First-principles data

Ba3O2Te (space group #139)
functional: r2SCAN+rVV10
energy of formation: -2.6 eV/atom

GdLi3N2 (space group #206)
functional: HSE
theoretical band gap: 3.0 eV

HfAs2O7 (space group #15)
functional: r²SCAN
volume: 19 Å³/atom

Nb3NiF18 (space group #165)
functional: r2SCAN+rVV10
volume: 13 Å³/atom

Au2Ti (space group #139), spin polarization neglected
functional: r²SCAN
density: 14.55 g/cm³
cohesive energy: 4.27 eV/atom
states at Fermi level: 0.719 per eV per atom

Sn2CoPr(11-1) surface (space group #11)
functional: r²SCAN
surface energy: 0.9 J/m2

MnN (space group I4/mmm)
functional: r²SCAN
largest atomic moment: 3.44 μB
magnetisation: 0.00 T
size of the spin polarisation at Fermi level: 0.00 %
lead of parallel spins over the best other order: -168 meV per magnetic atom
measured: MnN (theta-MnN, tetragonally distorted NaCl type, I4/mmm): ordered moment = 3.3 μB (for Mn, 300 K, neutron powder diffraction)

InAl3Sb4 (space group P3m1)
functional: r²SCAN
volume: 31 Å³/atom

AlPt6Co3Nb20 (space group #6)
functional: r²SCAN
remark: the magnetic order is undecided
net moment: 0.1 μB/atom

Bi2PtSr3 (space group #62)
functional: r2SCAN+rVV10
energy of formation: -1.0 eV/atom

W4TaC5 (space group #194)
functional: r²SCAN
energy of formation: -0.2 eV/atom

In3ZnPd3Rh(114) surface (space group #129)
functional: r²SCAN
work function: 4.6 eV

ω-Zr
functional: r²SCAN
shear modulus: 49 GPa
Young's modulus: 127 GPa
measured: shear modulus = 45.1 GPa (ultrasonic interferometry at 6.9-10.9 GPa), Young's modulus = 118.3 GPa (ultrasonic velocities)

rocksaline WMgN2
functional: HSE
bulk modulus in HSE06: 288 GPa
shear modulus in HSE06: 220 GPa
Young's modulus in HSE06: 527 GPa

BaLa2ZnTe5 (space group I4/mcm)
functional: r2SCAN+rVV10
density: 6.27 g/cm³
energy above competing phases: 39 meV/atom
cohesive energy: 4.37 eV/atom

CsBa3HfTa2O12B (space group #100)
functional: r²SCAN
energy of formation: -3.1 eV/atom

InZn3AuPd3 (space group #160)
functional: r²SCAN
net moment: 0.0 μB/atom

V2PaSi2C (space group #139)
functional: r²SCAN
shear modulus: 70 GPa
Young's modulus: 182 GPa

fluorite-type PtGa2 (space group Fm-3m)
functional: r²SCAN
net moment: 0.0 μB/atom

Ni7CoNSe15 (space group Cm)
functional: HSE
theoretical band gap: 0.0 eV

W2RbO6F (space group #5)
functional: r2SCAN+rVV10
density: 6.20 g/cm³
cohesive energy: 6.05 eV/atom

Hf20Zn19N40(20-1) surface (space group #8)
functional: r²SCAN
surface energy: 1.6 J/m2

VTi3O6(0001) surface (space group #148)
functional: r²SCAN
work function: 3.3 eV

ScMo(PO4)3 (space group R-3), (01-12) surface
functional: r²SCAN
surface energy: 0.7 J/m2

BiAgP2S6(100) surface (space group #4)
functional: r2SCAN+rVV10
surface energy: 0.3 J/m2

WHf3C4 (space group #166)
functional: r²SCAN
volume: 12 Å³/atom

MgLi4Si2(0001) surface (space group #166)
functional: r2SCAN+rVV10
work function: 2.6 eV

NbS2 (space group #87)
functional: GGA-PBEsol
net moment: 0.0 μB/atom

Th2InLa3N4 (space group #194)
functional: r²SCAN
energy of formation: -1.4 eV/atom

LiNiAlBr6 (space group P-1)
functional: r²SCAN
energy of formation: -1.2 eV/atom

HfPb2O6 (space group #136)
functional: DD-r2SCANH with spin-orbit coupling
excess of the least direct gap over the band gap by DD-r2SCANH: 0.00 eV

MnBiCa2O6 (space group #36)
functional: HSE
remark: the magnetic order is undecided
largest atomic moment: 1.55 μB
magnetisation: 0.16 T
lead of parallel spins over the best other order: 0.0 meV per magnetic atom